Computed values

Calculations on intermetallic Sr₄Pt (P2/m) with r²SCAN+SOC yield an average volume per atom of 46.3 Å³ per atom.
Calculations on intermetallic Hf₂ZnCu (P4/mmm) with PET-OMAD-S (machine-learned potential) yield an average volume per atom of 16.9 Å³ per atom.
With GAM, we obtain for Na₄AuBr₃ (sodium gold bromide) (Cmmm) (remark: without LO-TO splitting) a highest optical phonon frequency at Γ of 188 cm-1.
With DFT-PBEsol, we obtain for MnP-type nickel monosilicide (uniaxially strained by -2% along [001]) an average volume per atom of 11.7 Å³ per atom. Measurements on unstrained NiSi (Pnma) find a volume of 12.15 Å³/atom (diffraction).